According to DFT-HSE06, ZnBa3P2O (space group P4/mmm, No. 123) (at p = 4.5 GPa) has a length of lattice vector a of 4.394 Å, a unit-cell parameter c of 10.29 Å, a crystallographic density Dx of 4.644 g/cm^3, a mean NN distance of 2.463 Å, a minimum first-shell coordination distance d_min of P of 2.164 Å and a maximum distance from P to its first-shell neighbors of 2.164 Å. At the DFT-r2SCAN level, Sr2Au3AlGe4 (space group P-4m2) (-0.8% uniaxial strain along [001]) shows a length of lattice vector a of 4.378 Å, a unit-cell parameter c of 11.05 Å, a crystallographic density Dx of 8.498 g/cm^3, a mean NN distance of 2.743 Å, a minimum first-shell coordination distance d_min of Al of 2.656 Å and a maximum distance from Al to its first-shell neighbors of 2.656 Å. According to DFT-HSE06, Ge4SPoTe2 (space group Fmm2, No. 42) (+1.6% biaxial strain parallel to (001)) has a length of lattice vector a of 8.315 Å, a cell length b of 12.01 Å, a unit-cell parameter c of 8.795 Å, a crystallographic density Dx of 5.949 g/cm^3, a mean NN distance of 2.665 Å and a minimum first-shell coordination distance d_min of Po of 2.996 Å. According to DFT-r2SCAN, Sn6Ag2AuPd (space group P2, No. 3) (+0.8% uniaxial deformation along [100]) has a length of lattice vector a of 6.009 Å, a cell length b of 6.487 Å, a unit-cell parameter c of 6.659 Å, a crystallographic density Dx of 8.706 g/cm^3, a mean NN distance of 2.775 Å and a minimum first-shell coordination distance d_min of Sn of 2.727 Å. At the r2SCAN+D3(BJ) level, C6H2F4 (space group P2_1/c, No. 14) (at p = 4 GPa) shows a length of lattice vector a of 4.218 Å, a cell length b of 9.389 Å, a unit-cell parameter c of 5.691 Å, a crystallographic density Dx of 2.280 g/cm^3, a mean NN distance of 1.251 Å and a minimum first-shell coordination distance d_min of F of 1.338 Å. Measurements on C6H2F4 (P21/c) find a = 4.472, b = 10.285, c = 6.342 Å (single crystal, 135 K, single-crystal diffraction, on the paper's own axes). At the r2SCAN+rVV10 level, Ge2Bi2S5 (space group P-3m1) (+1.2% biaxial strain in the (0001) plane) shows a length of lattice vector a of 3.971 Å, a unit-cell parameter c of 15.47 Å, a crystallographic density Dx of 5.687 g/cm^3, a mean NN distance of 2.725 Å, a minimum first-shell coordination distance d_min of Ge of 2.729 Å and a maximum distance from Ge to its first-shell neighbors of 2.741 Å. At the DFT-r2SCAN level, ZnAgSc2 (space group Pmma, No. 51) shows a length of lattice vector a of 4.783 Å, a cell length b of 3.358 Å, a unit-cell parameter c of 9.590 Å, a crystallographic density Dx of 5.674 g/cm^3, a mean NN distance of 2.889 Å and a minimum first-shell coordination distance d_min of Zn of 2.858 Å. According to DFT-r2SCAN, TaNb2Cr2N5 (space group Imm2) (at 5 GPa) has a length of lattice vector a of 3.028 Å, a cell length b of 4.258 Å, a unit-cell parameter c of 15.38 Å, a crystallographic density Dx of 9.058 g/cm^3, a mean NN distance of 2.116 Å and a minimum first-shell coordination distance d_min of Cr of 2.090 Å. According to DFT-r2SCAN, La2NiSnO6 (space group P4/mmm) (at 1.5 GPa) has a length of lattice vector a of 3.965 Å, a unit-cell parameter c of 8.049 Å, a crystallographic density Dx of 7.234 g/cm^3, a mean NN distance of 2.119 Å, a minimum first-shell coordination distance d_min of La of 2.638 Å and a maximum distance from La to its first-shell neighbors of 3.024 Å. At the DFT-r2SCAN level, Cu7Pd3 (space group C2/m, No. 12) (-1.2% uniaxial deformation along [001]) shows a length of lattice vector a of 13.29 Å, a cell length b of 3.775 Å, a unit-cell parameter c of 5.136 Å, a crystallographic density Dx of 10.13 g/cm^3, a mean NN distance of 2.545 Å and a minimum first-shell coordination distance d_min of Cu of 2.528 Å. At the DFT-r2SCAN level, Ta3B2 (space group P4/mbm, No. 127) (-1.5% biaxial strain parallel to (110)) shows a length of lattice vector a of 6.173 Å, a unit-cell parameter c of 3.243 Å, a crystallographic density Dx of 15.17 g/cm^3, a mean NN distance of 2.228 Å, a minimum first-shell coordination distance d_min of B of 1.867 Å and a maximum distance from B to its first-shell neighbors of 1.916 Å. Measurements on unstrained Ta3B2 (D5a, tetragonal, P4/mbm) find a density of 15.01 g/cm³. Measurements on unstrained Ta3B2 (U3Si2 type, P4/mbm) find a = 6.184 Å. At the DFT-r2SCAN level, ZrCo2Si2 (space group I4/mmm, No. 139) shows a length of lattice vector a of 3.719 Å, a unit-cell parameter c of 9.601 Å, a crystallographic density Dx of 6.634 g/cm^3 and a mean NN distance of 2.356 Å. According to DFT-r2SCAN, Au4InSn2Sb (space group I4/mmm) has a length of lattice vector a of 5.696 Å, a unit-cell parameter c of 11.35 Å, a crystallographic density Dx of 11.38 g/cm^3 and a mean NN distance of 2.820 Å. At the DFT-r2SCAN level, Ga2Ba3Ge2 (space group Immm, No. 71) (+2.4% biaxial strain parallel to (001)) shows a length of lattice vector a of 4.440 Å, a cell length b of 5.208 Å, a unit-cell parameter c of 19.50 Å, a crystallographic density Dx of 5.131 g/cm^3, a mean NN distance of 2.967 Å and a minimum first-shell coordination distance d_min of Ge of 2.628 Å. At the DFT-PBEsol level, GaCo2Ir2Mn2Si (space group P-4m2, No. 115) shows a length of lattice vector a of 4.105 Å, a unit-cell parameter c of 5.852 Å, a crystallographic density Dx of 11.96 g/cm^3, a mean NN distance of 2.501 Å, a minimum first-shell coordination distance d_min of Mn of 2.481 Å and a maximum distance from Mn to its first-shell neighbors of 2.561 Å. At the HSE06+D3 level, C6H6S6 (space group P2_1/c, No. 14) (at p = 4.5 GPa) shows a length of lattice vector a of 7.621 Å, a cell length b of 5.739 Å, a unit-cell parameter c of 9.457 Å, a crystallographic density Dx of 2.216 g/cm^3, a mean NN distance of 1.306 Å and a minimum first-shell coordination distance d_min of C of 1.081 Å. Experiment gives C6H6S6 (P21/c) a = 8.111, b = 6.146, c = 10.242 Å (293 K, X-ray diffraction, on the paper's own axes). At the DFT-r2SCAN level, Y6Ag4AlGa (space group C2/m) shows a length of lattice vector a of 15.36 Å, a cell length b of 5.118 Å, a unit-cell parameter c of 8.851 Å, a crystallographic density Dx of 6.196 g/cm^3, a mean NN distance of 3.090 Å and a lattice parameter β (conventional cell) of 125.1 °. At the DFT-r2SCAN level, Ru5Nb4Ta (space group P2/m, No. 10) (+2.4% uniaxial deformation along [001]) shows a length of lattice vector a of 6.881 Å, a cell length b of 3.051 Å, a unit-cell parameter c of 7.638 Å, a crystallographic density Dx of 11.03 g/cm^3, a mean NN distance of 2.653 Å and a minimum first-shell coordination distance d_min of Ta of 2.648 Å. At the rev-vdW-DF2 level, VReS4 (space group R3m, No. 160) shows a length of lattice vector a of 3.187 Å, a unit-cell parameter c of 34.06 Å, a crystallographic density Dx of 6.076 g/cm^3 and a mean NN distance of 2.373 Å. At the DFT-r2SCAN level, In2Si2O7 (space group P2_1/m, No. 11) (-0.75% uniaxial deformation along [100]) shows a length of lattice vector a of 4.911 Å, a cell length b of 7.729 Å, a unit-cell parameter c of 7.245 Å, a crystallographic density Dx of 5.101 g/cm^3, a mean NN distance of 1.711 Å and a minimum first-shell coordination distance d_min of In of 2.122 Å. Measurements on unstrained In2Si2O7 (C2/m) find a density of 5112 kg/m³. According to DFT-PBEsol, GaFePdHf (space group I-4m2, No. 119) has a length of lattice vector a of 4.351 Å, a unit-cell parameter c of 6.215 Å, a crystallographic density Dx of 11.59 g/cm^3, a mean NN distance of 2.673 Å, a minimum first-shell coordination distance d_min of Ga of 2.673 Å and a maximum distance from Ga to its first-shell neighbors of 2.673 Å. According to DFT-r2SCAN, In4SbSe3 (space group I4/mmm) (-0.5% biaxial strain in the (001) plane) has a length of lattice vector a of 5.896 Å, a unit-cell parameter c of 11.82 Å, a crystallographic density Dx of 6.610 g/cm^3, a mean NN distance of 2.934 Å, a minimum first-shell coordination distance d_min of Se of 2.909 Å and a maximum distance from Se to its first-shell neighbors of 2.956 Å. According to r2SCAN+D3(BJ), C3S8 (space group P-1, No. 2) (at p = 1 GPa) has a length of lattice vector a of 4.201 Å, a cell length b of 9.015 Å, a unit-cell parameter c of 11.51 Å, a crystallographic density Dx of 2.299 g/cm^3, a mean NN distance of 1.742 Å and a minimum first-shell coordination distance d_min of S of 1.646 Å. In the lab, C3S8 (P-1) shows a = 4.42, b = 9.136, c = 11.762 Å (X-ray diffraction, on the paper's own axes). According to DFT-HSE06, WMoSrS6 (space group C2, No. 5) has a length of lattice vector a of 5.940 Å, a cell length b of 10.64 Å, a unit-cell parameter c of 6.782 Å, a crystallographic density Dx of 4.374 g/cm^3 and a mean NN distance of 2.384 Å.